DFT results

Within PBEsol, rhombohedral InGaAl2Se6 (space group #146) (+1% uniaxial strain along [11-20]) is found to have a volume of 21.8 Å³ per atom.
Within PBE, Mn$_3$NiN (manganese nickel nitride) (space group Pm$\bar{3}$m, no. 221) is found to have a density of states within about 0.2 eV of the Fermi level of 1.269 states/eV per atom.
the Fe-Co-Mn-Ni compound Fe$_4$CoMn$_2$Ni (space group R3m, no. 160) was studied in LDA, where its formation energy equals 0.12 eV per atom.
Sn$_2$Ga$_2$S$_5$ (tin gallium sulfide) (space group P$\bar{3}$m1, no. 164) (fixed Ge$_2$Ga$_2$S$_5$ cell) was studied in r2SCAN, where its density of states within about 0.2 eV of the Fermi level equals 0.160 states/eV per atom.
Within optB86b-vdW, rock-salt InN (space group Fm$\bar{3}$m, no. 225) is found to have a Poisson's ratio (Hill average) of 0.254, a longitudinal speed of sound in a polycrystal of 6.007 km/s, a transverse speed of sound in a polycrystal of 3.450 km/s and an elastic Debye temperature of 487.6 K. Experimentally, InN (wurtzite, P63mc) has a Debye temperature of 660 K (calorimetric, calorimetry).
TaVCSi (space group R3m, no. 160) was studied in PBE, where its formation energy equals -0.41 eV per atom.
MoSSe (space group P$\bar{6}$m2, no. 187) (+1.8% shear deformation between [1$\bar{1}$00] and [11$\bar{2}$0]) was studied in GFN1-xTB (tight binding), where its energy relative to the unstrained cell equals 0.978 meV/atom and its shear stress equals 0.918 GPa.
Within r2SCAN, Ga$_8$P$_2$As$_3$Sb$_3$ (space group P3m1, no. 156) is found to have a theoretical band gap of 0.00 eV.
PtPdSe$_2$S$_2$ (space group P2$_1$/c, no. 14) (under biaxial strain of +1.6% in the (001) plane, other dimensions fixed) was studied in PBEsol, where its theoretical smallest direct gap equals 0.791 eV.
Cs$_4$HfTiCl$_{12}$ (cesium hafnium titanium chloride) (space group R$\bar{3}$m, no. 166) was studied in PET-OMat-S (machine-learned potential), where its bulk modulus equals 8 GPa.
ordered Hf$_{0.5}$Ti$_{0.5}$C (space group R$\bar{3}$m, no. 166) ((0001) plane strained biaxially by -2.25%) was studied in r2SCAN, where its volume equals 11.0 Å³ per atom.
ordered RuGe$_{0.5}$Si$_{0.5}$ (space group Pmc2$_1$, no. 26) was studied in PBE (remark: doubtful: it includes the strain energy of another functional's geometry), where its formation energy equals -0.34 eV per atom.
A two-dimensional crystal of NbW$_2$S$_3$Se$_3$ was studied in r2SCAN (remark: doubtful), where its work function equals 5.92 eV.
ordered ZnSe$_{0.25}$S$_{0.75}$ (space group P$\bar{4}$3m, no. 215) was studied in HSE06@PBE, where its theoretical smallest direct gap equals 3.026 eV.
ordered Hf$_{0.25}$Zr$_{0.75}$N (space group P$\bar{6}$m2, no. 187) was studied in PBE, where its density of states within about 0.4 eV of the Fermi level equals 0.272 states/eV per atom.
Within PET-MAD-S 1.6 (machine-learned potential), 2H-Si$_{0.5}$Ge$_{0.5}$ (uniaxial strain ε = -2.25% along [1$\bar{1}$00]) (remark: without LO-TO splitting) is found to have a highest zone-center phonon of 418 cm⁻¹. Measurements on Si0.5Ge0.5 (diamond-type random alloy, Fd-3m) find a highest zone-centre phonon of 490 cm⁻¹ (film, 300 K, Raman scattering).
Within PBE0@PBE, ordered Sn$_{0.25}$Ge$_{0.75}$O$_2$ (space group C2/m, no. 12) is found to have a theoretical smallest direct gap of 3.342 eV.
SrSbP (space group P4/nmm) (+2.4% biaxial strain in the (001) plane, other dimensions held) was studied in LAK (remark: doubtful: the k-mesh, or the interpolation on it, may be too coarse), where its density of states within about 0.2 eV of the Fermi level equals 0.116 states/eV per atom.
Within r2SCAN, TiNbCN (space group P4/mmm, no. 123) (fixed ZrNbCN cell) is found to have a mean distance to the nearest neighbour of 2.249 Å and a mean distance from the Ti site to its 6 nearest neighbours of 2.275 Å.
Within GW (G₀W₀@PBE), Cd2SeTe (space group P3m1) is found to have a theoretical band gap of 0.85 eV.
Within r2SCAN, NbMoS$_3$Se (space group P3m1, no. 156) (external pressure of 1.5 GPa) is found to have a density of states within about 0.2 eV of the Fermi level of 0.437 states/eV per atom.
Within PBE, Cu3Au-type MnZn$_3$ (remark: not the ground state) is found to have a bulk modulus of 84 GPa.
Within LDA, ordered Sn$_{0.25}$Si$_{0.75}$C (space group Amm2, no. 38) (uniaxial strain ε = +1.6% along [100]) is found to have a hole mass (harmonic mean over directions) of 0.463 m_e.
Within PBE, RuCoIr$_2$Si$_8$ (ruthenium cobalt iridium silicide) (space group P2/m, no. 10) is found to have a volume of 14.8 Å³ per atom.
NbMoSe2Te2 (space group P-6m2) (at 4.5 GPa) was studied in PBE (remark: doubtful: the average over energy may be far from the value at the Fermi level itself, and can even change the other way), where its density of states within about 0.2 eV of the Fermi level equals 0.786 states/eV per atom.
Within PET-OMat-S (machine-learned potential), a sheet of In2TeSe (+2.25% biaxial strain in its plane) (remark: without LO-TO splitting) is found to have a highest zone-center phonon of 193 cm⁻¹.
monoclinic AgAlMo2O8 (space group P2, No. 3) (-3% biaxial strain in the (001) plane) was studied in PBE, where its longest distance from Ag to its first shell of neighbours equals 2.295 Å and its strain normal to the (001) plane equals 2.543 %.
clinoenstatite (MgSiO3) (space group P21/c) (+3.38% shear strain between [010] and [001]) was studied in rigid-ion Morse (force field), where its energy relative to the unstrained cell equals 2.632 meV/atom and its shear stress equals 2.321 GPa.
WMoSTe$_3$ (space group P3m1, no. 156) (uniaxial strain ε = +2.4% along [1$\bar{1}$00]) was studied in B3PW91 (remark: doubtful: the step to a band edge, which was taken from another method's bands, may not hold here), where its theoretical band gap equals 0.86 eV.
Within MACE-MPA-0 (machine-learned potential), Pd$_3$Co$_5$Si$_8$ (palladium cobalt silicide) (space group Cm, no. 8) (uniaxial strain ε = +3% along [100]) is found to have a volume of 12.9 Å³ per atom.
SrSnHf$_2$O$_6$ (strontium tin hafnium oxide) (space group P4/mmm, no. 123) was studied in SevenNet-l3i5 (machine-learned potential), where its lowest optical phonon at the zone centre (negative if imaginary) equals -135.0 cm⁻¹.
Within PBE, HfGeSi4N8 (space group I-4) (-4.5% biaxial strain in the (001) plane) is found to have a volume of 10.6 Å³ per atom.